crystal	symmetry	system	measured	theory	result
GeSiN2S	P-1	-	-	r²SCAN+rVV10	formation energy -0.66 eV/atom
Nb2Mn4Si5	Ibam	-	-	PBEsol	average volume per atom 12.4 Å3/atom
carrollite (CuCo2S4)	-	-	-	r2SCAN	elastic shear modulus 47 GPa; Young's modulus 126 GPa
BiCu4O3	P2/c	non-spin-polarized	-	r²SCAN+rVV10	density ρ 8.10 g cm⁻³; E_coh 4.09 eV/atom
GaTe2O4F3	Pc	-	-	HSE06+D3	formation energy -1.63 eV/atom
TeO2	Pbcn	-	TeO2 (P41212): formation enthalpy = -322.7 kJ/mol, cohesive energy = 3.57 eV per atom (heats of formation)	the RPA on formation and cohesion (on r²SCAN's orbitals)	RPA energy of formation ΔE_f -1.06 eV/atom; RPA atomization energy per atom 3.44 eV/atom
W2Te3	R-3	-	-	r²SCAN+rVV10	formation energy 0.04 eV/atom
RbLiFe2O4	P-62c	-	-	r²SCAN+U	density ρ 3.51 g cm⁻³; energy relative to competing phases 23 meV atom⁻¹